We ran PBE+D3 on rock-salt BaS [Fm-3m] (+1% uniaxial strain along [001]) and found that its calculated smallest direct gap is 2.334 eV. In experiments on unstrained BaS (NaCl structure, Fm-3m), the smallest direct gap is 3.94 eV (2 K, at X).
We ran GGA-PBEsol on BaHfSi3O9 [P-6c2] (+0.8% biaxial strain in the (0001) plane) and found that its CBM effective mass is 0.54 m₀.
When Sc2Ni2SnS [R3m] (biaxially strained by +2% in the (0001) plane) is calculated with GGA-PBEsol, the a-axis length is 4.244 Å, the c lattice constant is 19.95 Å, the D_calc is 5.732 g/cm^3, the mean distance to the closest neighbouring atom is 2.438 Å, the shortest S–neighbor distance in the first coordination shell is 2.316 Å and the longest S bond length in the first coordination shell is 2.987 Å.
When In4Al2N5P [Cm] is calculated with GGA-PBEsol, the near-Fermi-level density of states (DOS, window half-width ≈ 0.4 eV) is 0.061 states/eV per atom.
When Co2NiGe6 [P-3m1] is calculated with GGA-PBE, the D_calc is 7.345 g/cm^3, the mean distance to the closest neighbouring atom is 2.445 Å, the a-axis length is 4.015 Å, the c lattice constant is 9.917 Å and the mean radius of the first coordination shell around the germanium site is 2.591 Å.
We ran GGA-PBE on ordered Cd0.25Zn0.75O [P3m1] (biaxially strained by +1.5% in the (0001) plane) and found that its calculated band-gap energy is 0.21 eV. In the lab, Cd0.25Zn0.75O (alloy, P63mc) shows a band gap of 2.46 eV (film, near-band-edge luminescence).
We ran PET-OMat-S (machine-learned potential) on VReIr6 [P-6m2] (remark: without LO-TO splitting) and found that its highest optical phonon frequency at Γ is 241 1/cm.
When Al5P4As [Imm2] (-2% uniaxial strain along [100]) is calculated with GGA-PBEsol (remark: doubtful), the average high-frequency dielectric constant is 8.573 and the polarization-averaged long-wavelength refractive index is 2.928.
We ran GGA-PBEsol on ordered CdS0.75Se0.25 [P3m1] and found that its atomic volume is 25.6 A^3/atom.
When WSeO6 [Pmm2] is calculated with GGA-PBEsol, the atomic volume is 13.4 A^3/atom.
When Co3Ge2S2 [R-3m] (+1.2% uniaxial strain along [0001]) is calculated with PET-OMat-S (machine-learned potential), the energy difference ΔE with respect to the unstrained lattice is 1.063 meV per atom and the σ (uniaxial, tension positive) is 2.007 GPa.
We ran r2SCAN+rVV10 on TiMo2NiSi4 [Pm] (-3% uniaxial strain along [100]) and found that its near-Fermi-level density of states (DOS, window half-width ≈ 0.2 eV) is 0.432 states/eV per atom.
We ran r²SCAN on TaNb3Sb4 [Pmm2] and found that its atomic volume is 21.2 A^3/atom.
We ran GGA-PBEsol on VNbO4 [I-4m2] (biaxially strained by -0.5% in the (100) plane) and found that its c lattice constant is 9.587 Å, its D_calc is 4.838 g/cm^3, its mean distance to the closest neighbouring atom is 1.965 Å, its shortest O–neighbor distance in the first coordination shell is 1.959 Å, its longest O bond length in the first coordination shell is 2.021 Å and its lattice strain perpendicular to the (100) planes is 0.479 %.
When a sheet of Ge2SbScSe5 (+1% biaxial strain in its plane) is calculated with GGA-PBEsol, the energy difference ΔE with respect to the unstrained lattice is 1.413 meV per atom and the mean in-plane stress (σxx + σyy)/2 (negative in compression) is 1.673 N/m.
When Hf3Zr2N5 [R-3m] (-2.25% biaxial strain in the (0001) plane) is calculated with GGA-PBEsol, the atomic volume is 11.2 A^3/atom.
We ran rev-vdW-DF2 on Nb5C6 [P6_3/mcm] and found that its near-Fermi-level density of states (DOS, window half-width ≈ 0.4 eV) is 0.321 states/eV per atom.
We ran PET-OMat-S (machine-learned potential) on Sn2Si3 [Cm] (+1% biaxial strain in the (001) plane) and found that its atomic volume is 26.3 A^3/atom.
We ran r²SCAN on ordered Hf0.5Ti0.5NbO4 [Pm] (+2.4% axial strain in the [100] direction) and found that its near-Fermi-level density of states (DOS, window half-width ≈ 0.4 eV) is 0.425 states/eV per atom, its energy difference ΔE with respect to the unstrained lattice is 2.796 meV per atom and its σ (uniaxial, tension positive) is 3.566 GPa.
When zinc-blende AlAs [F-43m] (+4.5% shear strain between [110] and [001]) is calculated with r²SCAN, the energy difference ΔE with respect to the unstrained lattice is 8.478 meV per atom and the shear stress component is 2.639 GPa.
We ran HSE06@PBE on a sheet of PtTe2 and found that its calculated band-gap energy is 1.05 eV.
When ordered HgS0.6Se0.2Te0.2 [R3m] (-4.5% biaxial strain parallel to (0001), zero out-of-plane strain) is calculated with GGA-PBEsol, the mean distance to the closest neighbouring atom is 2.514 Å, the shortest Hg–neighbor distance in the first coordination shell is 2.456 Å and the longest Hg bond length in the first coordination shell is 2.728 Å.
We ran r²SCAN on CoV2RuO6 [R3] (biaxially strained by +2% in the (0001) plane) (remark: doubtful: the run may have ended in a false, metastable or unconverged electronic or spin state) and found that its near-Fermi-level density of states (DOS, window half-width ≈ 0.2 eV) is 0.457 states/eV per atom, its near-EF spin polarization is 100 %, its maximum atom-resolved spin moment is 1.601 μ_B, its energy difference ΔE with respect to the unstrained lattice is 12.07 meV per atom and its average of the two in-plane principal stresses (tension taken as positive) is 6.261 GPa.
We ran DFT-LDA on TiVO4 [I-4m2] (initial structure: F222) and found that its near-Fermi-level density of states (DOS, window half-width ≈ 0.2 eV) is 0.534 states/eV per atom, its near-EF spin polarization is 83.35 % and its maximum atom-resolved spin moment is 0.788 μ_B.